DFT results

With PET-OMat-S (machine-learned potential), we obtain for MgGeS2 (R-3m) (remark: without LO-TO splitting) a maximum zone-center phonon frequency (no LO-TO splitting) of 264 cm-1.
With PBEsol, we obtain for LaScO2Te (I4mm) a lowest ω_opt(Γ) (< 0 if imaginary) of 73.47 cm-1, a relative permittivity ε_r (electronic contribution, averaged over directions) of 8.539 and a n_∞ (orientational average) of 2.922.
Calculations on Pb2Cs2I2Cl3Br (Amm2) (+3.6% shear strain between [100] and [001]) with r2SCAN (remark: without LO-TO splitting) yield a maximum zone-center phonon frequency (no LO-TO splitting) of 217 cm-1.
Calculations on Ti2CSi (Pmc21) with PBEsol yield a B_0 of 203 GPa.
With optB88-vdW, we obtain for MgCdSe2 (R3m) a theoretical E_g (direct) of 1.237 eV.
In experiments on unstrained MgSiAs2 (I-42d), the optical gap is 1.83 eV (at an unstated temperature). With r2SCAN, we obtain for chalcopyrite MgSiAs2 (-0.8% biaxial strain in the (100) plane) a theoretical electronic band gap of 1.47 eV.
Calculations on TaLa2NaS6 (P21/c) with r2SCAN yield a mean atomic volume of 23.1 A^3/atom.
With HSE12s+SOC, we obtain for Al2CuSe3I (Cm) (at 4 GPa) a theoretical E_g (direct) of 2.521 eV.
Calculations on AsPO2F2 (P1) with HSE06+D3(BJ) (remark: doubtful: the cell and its end members may not have kept one structure) yield an enthalpy of mixing ΔH_mix from the Cc end members AsOF and POF of -19.57 meV atom⁻¹.
Calculations on Ca2MgNBi (P4/mmm) with PET-OMat-S (machine-learned potential) yield a formation enthalpy of -0.85 eV per atom.
Experiment gives unstrained GaMnGe (P4/nmm) a saturation moment per atom of 0.5533 μB (4.2 K, saturation magnetization). With r2SCAN, we obtain for GaMnGe (P4/nmm) (-2.4% uniaxial strain along [100]) a net magnetic moment μ of 0.98 μB per atom.
Measurements on ScCo2Sn (Fm-3m) at ambient pressure find a volume of 14.81 Å³/atom (diffraction). Calculations on ScCo2Sn (Fm-3m) (at 20 GPa) with OFR2 yield a mean atomic volume of 13.0 A^3/atom.